Computed values

rev-vdW-DF2 gives PtTi2Se2Te4 (P3m1, No. 156) a unit cell dimension a of 3.808 angstrom, a lattice parameter c of 18.01 angstrom, a theoretical density of 7.040 g/cc, an average nearest-neighbor distance of 2.662 angstrom, a shortest center-to-vertex distance in the Se coordination polyhedron of 2.581 angstrom and a longest Se bond length in the first coordination shell of 2.588 angstrom.
DFT-PBE predicts that ordered Mg0.25Hg0.25Zn0.5S (P3m1, No. 156) has a unit cell dimension a of 3.976 angstrom, a lattice parameter c of 13.15 angstrom, a theoretical density of 4.464 g/cc and an average nearest-neighbor distance of 2.411 angstrom.
DFT-PBEsol gives ordered Sn0.5Si4.5C (Cm, No. 8) (-2% uniaxial deformation along [010]) a unit cell dimension a of 12.26 angstrom, a lattice constant b of 3.518 angstrom, a lattice parameter c of 10.42 angstrom, a theoretical density of 3.220 g/cc, an average nearest-neighbor distance of 2.081 angstrom and a shortest center-to-vertex distance in the C coordination polyhedron of 1.911 angstrom.
DFT-PBE predicts that AlGaInAs3 (P3m1, No. 156) has a unit cell dimension a of 4.162 angstrom, a lattice parameter c of 10.22 angstrom, a theoretical density of 4.724 g/cc, an average nearest-neighbor distance of 2.512 angstrom, a shortest center-to-vertex distance in the Al coordination polyhedron of 2.468 angstrom and a longest Al bond length in the first coordination shell of 2.524 angstrom.
DFT-PBE predicts that half-Heusler yttrium palladium bismuthide (F-43m, No. 216) has a unit cell dimension a of 6.721 angstrom, a theoretical density of 8.845 g/cc, an average nearest-neighbor distance of 2.910 angstrom, a shortest center-to-vertex distance in the Bi coordination polyhedron of 2.910 angstrom and a longest Bi bond length in the first coordination shell of 2.910 angstrom. In experiments on it, a = 6.63 Å (half-Heusler (MgAgAs type), single crystal, X-ray diffraction).
DFT-PBE predicts that MoW2N3 (P3m1, No. 156) has a unit cell dimension a of 2.930 angstrom, a lattice parameter c of 19.18 angstrom, a theoretical density of 11.78 g/cc, an average nearest-neighbor distance of 1.997 angstrom, a shortest center-to-vertex distance in the Mo coordination polyhedron of 1.983 angstrom and a longest Mo bond length in the first coordination shell of 2.060 angstrom.
DFT-PBEsol gives ordered In0.5Al0.5Sb (P-4m2, No. 115) a unit cell dimension a of 4.473 angstrom, a lattice parameter c of 6.302 angstrom, a theoretical density of 5.075 g/cc, an average nearest-neighbor distance of 2.708 angstrom, a shortest center-to-vertex distance in the Al coordination polyhedron of 2.679 angstrom and a longest Al bond length in the first coordination shell of 2.679 angstrom.
DFT-r2SCAN gives SnNb2Ba3O9 (P4/mmm, No. 123) (P = 4 GPa) a unit cell dimension a of 4.074 angstrom, a lattice parameter c of 12.30 angstrom, a theoretical density of 6.998 g/cc, an average nearest-neighbor distance of 2.204 angstrom and a mean bond length between the Nb site and its 6 nearest neighbours of 2.040 angstrom.
PBE+U gives Fe2Li4OF8 (Cc, No. 9) a unit cell dimension a of 8.795 angstrom, a lattice constant b of 5.121 angstrom, a lattice parameter c of 13.99 angstrom and a β (conventional cell) of 90.00 °.
DFT-PBE predicts that GaFe2Sb (P21, No. 4) (biaxially strained by -0.8% in the (001) plane) has a unit cell dimension a of 4.825 angstrom, a lattice constant b of 4.886 angstrom, a lattice parameter c of 4.927 angstrom, a theoretical density of 8.669 g/cc, an average nearest-neighbor distance of 2.496 angstrom and a shortest center-to-vertex distance in the Sb coordination polyhedron of 2.526 angstrom.
DFT-PBE predicts that PbH2 (P42/mnm) (at 16 GPa) has a unit cell dimension a of 4.359 angstrom, a lattice parameter c of 3.780 angstrom, a theoretical density of 9.674 g/cc, an average nearest-neighbor distance of 2.053 angstrom and a mean bond length between the Pb site and its 6 nearest neighbours of 2.119 angstrom.
DFT-PBE gives RuSbAs (Pmn21, No. 31) a unit cell dimension a of 3.123 angstrom, a lattice constant b of 6.499 angstrom, a lattice parameter c of 5.751 angstrom, a theoretical density of 8.470 g/cc, an average nearest-neighbor distance of 2.535 angstrom and a shortest center-to-vertex distance in the As coordination polyhedron of 2.478 angstrom. In experiments on RuSbAs (loellingite, Pnnm), the density is 8.45 g/cm³ (298 K).